How well do first-principles methods describe Na2SO4 (Cmcm)?

Formation energy: calculated: PBE -1.791 eV/atom; PBEsol -1.907 eV/atom; AM05 -1.814 eV/atom; r²SCAN -1.966 eV/atom; HSE06 -1.877 eV/atom; MACE-MPA-0 (machine-learned potential) -1.969 eV/atom | experiment: -330.9 kcal/mol, or -2.0499 eV/atom (formation enthalpy, III, 298 K); -1381.4 kJ/mol, or -2.0453 eV/atom (formation enthalpy, III, 298 K); -1384.9 kJ/mol, or -2.0504 eV/atom (formation enthalpy, III, 298.15 K)
Volume: calculated: HSE06 12.61 Å³/atom; PET-MAD-S 1.6 (machine-learned potential) 12.25 Å³/atom; LDA+U 11.66 Å³/atom; r²SCAN 12.31 Å³/atom; AM05 12.72 Å³/atom; PBE 13.07 Å³/atom; PBEsol 12.47 Å³/atom; PET-OMat-S (machine-learned potential) 12.98 Å³/atom; MACE-MPA-0 (machine-learned potential) 13.18 Å³/atom | experiment: 12.57 Å³/atom (diffraction)
Density: calculated: PBE 2.58 g/cm³; HSE06 2.67 g/cm³; r²SCAN 2.74 g/cm³; PBEsol 2.701 g/cm³ | experiment: 2.697 g/cm³ (III, 298 K); 2.696 g/cm³ (III (orthorhombic))